Simulation summary

At the DFT (PBEsol) level, AuAg$_2$ (I4/mmm) shows a mean density of states in a window of roughly ±0.2 eV centred on E$_F$ of 0.264 states/eV per atom and an avg. Fermi velocity v$_F$ of 12.25 10⁵ m/s. At the DFT-LDA level, Ni2Al5 (R-3m) (+1.6% biaxial strain in the (0001) plane) shows a mean density of states in a window of roughly ±0.2 eV centred on E$_F$ of 0.399 states/eV per atom, a strain energy of 4.721 meV per atom and a mean in-plane stress σ$_∥$ (positive = tensile) of 3.390 GPa. According to rev-vdW-DF2, GeVCSn (R3m) (at 4 GPa) (remark: doubtful: the average over energy may be far from the value at the Fermi level itself, and can even change the other way) has a mean density of states in a window of roughly ±0.2 eV centred on E$_F$ of 0.588 states/eV per atom. According to vdW-DF-C09, HfZrNbN$_3$ (Imm2) (keeping the HfTiNbN$_3$ lattice) has a mean density of states in a window of roughly ±0.2 eV centred on E$_F$ of 0.304 states/eV per atom. At the DFT (PBE) level, V3RuCN3 (P3m1) shows a mean density of states in a window of roughly ±0.2 eV centred on E$_F$ of 0.563 states/eV per atom. According to DFT-LDA, CsCl-type nickel monoaluminide (at 10 GPa) has a mean density of states in a window of roughly ±0.2 eV centred on E$_F$ of 0.377 states/eV per atom and an avg. Fermi velocity v$_F$ of 7.818 10⁵ m/s. According to DFT (PBE), In$_2$PSb (R3m) has a mean density of states in a window of roughly ±0.2 eV centred on E$_F$ of 0.060 states/eV per atom. According to DFT-LDA, Nb$_3$WMo$_3$ (R3m) ((0001)-plane biaxial strain: +3%, cell clamped out of plane) has a mean density of states in a window of roughly ±0.2 eV centred on E$_F$ of 0.855 states/eV per atom. According to DFT-LDA, rock-salt chromium(III) nitride (remark: not the ground state) has a mean density of states in a window of roughly ±0.2 eV centred on E$_F$ of 1.314 states/eV per atom, an avg. Fermi velocity v$_F$ of 2.169 10⁵ m/s, a DOS spin polarization near E$_F$ of 66.92 % and a largest single-site spin moment (m$_{max}$) of 2.057 μB. Measurements on it find an ordered moment of 2.4 μB (for Cr, in the orthorhombic phase below the Néel point, by neutron diffraction). At the RPBE level, Li3Al2 (R-3m) (+3% biaxial strain in the (0001) plane, other dimensions held) shows a mean density of states in a window of roughly ±0.2 eV centred on E$_F$ of 0.213 states/eV per atom, a strain energy of 10.09 meV per atom and a mean in-plane stress σ$_∥$ (positive = tensile) of 3.180 GPa. According to rSCAN, fcc gold has a mean density of states in a window of roughly ±0.2 eV centred on E$_F$ of 0.270 states/eV per atom, an avg. Fermi velocity v$_F$ of 14.27 10⁵ m/s, a Hill shear modulus of 20.89 GPa, a Young's modulus (Voigt–Reuss–Hill average) of 59.99 GPa, a stiffness matrix element C11 of 171.7 GPa and a stiffness matrix element C12 of 147.3 GPa. As measured, it has a shear modulus of 27.9 GPa (fcc), a Young's modulus of 78 GPa (293 K), a C11 of 186 GPa (fcc) and a C12 of 157 GPa (fcc). According to RPBE, Ru2PtAgAl4 (R-3m, no. 166) has a mean density of states in a window of roughly ±0.2 eV centred on E$_F$ of 0.590 states/eV per atom. According to DFT (PBE), hexagonal NbWTe4 (P-6m2) (+2% [1-100] uniaxial strain) has a mean density of states in a window of roughly ±0.2 eV centred on E$_F$ of 0.552 states/eV per atom. According to DFT-LDA, RhCo (R$\bar{3}$m) has a mean density of states in a window of roughly ±0.2 eV centred on E$_F$ of 1.576 states/eV per atom, an avg. Fermi velocity v$_F$ of 3.789 10⁵ m/s, a DOS spin polarization near E$_F$ of -0.51 % and a largest single-site spin moment (m$_{max}$) of 1.191 μB. At the DFT (PBEsol) level, Be$_4$ReGa (F$\bar{4}$3m) (uniaxial ε_[111] = +3%, ε$_⊥$ = 0) shows a mean density of states in a window of roughly ±0.2 eV centred on E$_F$ of 0.526 states/eV per atom and a tension-positive uniaxial stress of 6.083 GPa. According to PW91, PtMn$_3$ (Pm$\bar{3}$m) (remark: not the ground state) has a mean density of states in a window of roughly ±0.2 eV centred on E$_F$ of 1.124 states/eV per atom, a DOS spin polarization near E$_F$ of 13.94 % and a largest single-site spin moment (m$_{max}$) of 0.824 μB. When it is measured, the ordered moment is 3 μB (for Mn, give or take 0.3, at 77 K, by neutron diffraction, on a powder). According to DFT (PBE), Mo$_2$O$_3$S$_3$ (C2/m) has a mean density of states in a window of roughly ±0.2 eV centred on E$_F$ of 0.340 states/eV per atom. According to AM05, cubic perovskite BaMoO$_3$ (remark: doubtful: the k-mesh, or the interpolation on it, may be too coarse) has a mean density of states in a window of roughly ±0.2 eV centred on E$_F$ of 0.369 states/eV per atom. At the DFT (PBE) level, a 2D form of lanthanum(II) bromide (LaBr$_2$) shows a mean density of states in a window of roughly ±0.2 eV centred on E$_F$ of 1.522 states/eV per atom. At the r2SCAN meta-GGA level, Ru$_5$Pt$_3$ (P$\bar{6}$m2) (+0.8% (0001) biaxial strain) shows a mean density of states in a window of roughly ±0.2 eV centred on E$_F$ of 1.104 states/eV per atom, a strain energy of 3.121 meV per atom and a mean in-plane stress σ$_∥$ (positive = tensile) of 4.272 GPa. At the r²SCAN+rVV10 level, hexagonal RbLi4La (P6/mmm) (-2% [0001] uniaxial strain) shows a mean density of states in a window of roughly ±0.2 eV centred on E$_F$ of 0.805 states/eV per atom, a strain energy of 0.527 meV per atom and a tension-positive uniaxial stress of -0.248 GPa. At the DFT (PBEsol) level, FePtNi$_2$ (R$\bar{3}$m) shows a mean density of states in a window of roughly ±0.2 eV centred on E$_F$ of 1.047 states/eV per atom, an avg. Fermi velocity v$_F$ of 3.249 10⁵ m/s, a DOS spin polarization near E$_F$ of -63.27 %, a largest single-site spin moment (m$_{max}$) of 2.665 μB, a Drude plasma energy ħω_p averaged over directions of 6.293 eV and a basal-plane Drude plasma energy ħω_p of 6.900 eV. According to DFT (PBE), barium ferroniobate (Ba$_2$FeNbO$_6$) (P4/mmm) (+0.8% (110) biaxial strain) has a mean density of states in a window of roughly ±0.2 eV centred on E$_F$ of 0.208 states/eV per atom, a DOS spin polarization near E$_F$ of -58.86 %, a largest single-site spin moment (m$_{max}$) of 3.815 μB, a strain energy of 1.359 meV per atom and a mean in-plane stress σ$_∥$ (positive = tensile) of 1.907 GPa. At the LDA+SOC level, Sr$_4$Bi$_2$PN (Amm2) (remark: doubtful) shows a mean density of states in a window of roughly ±0.2 eV centred on E$_F$ of 0.340 states/eV per atom.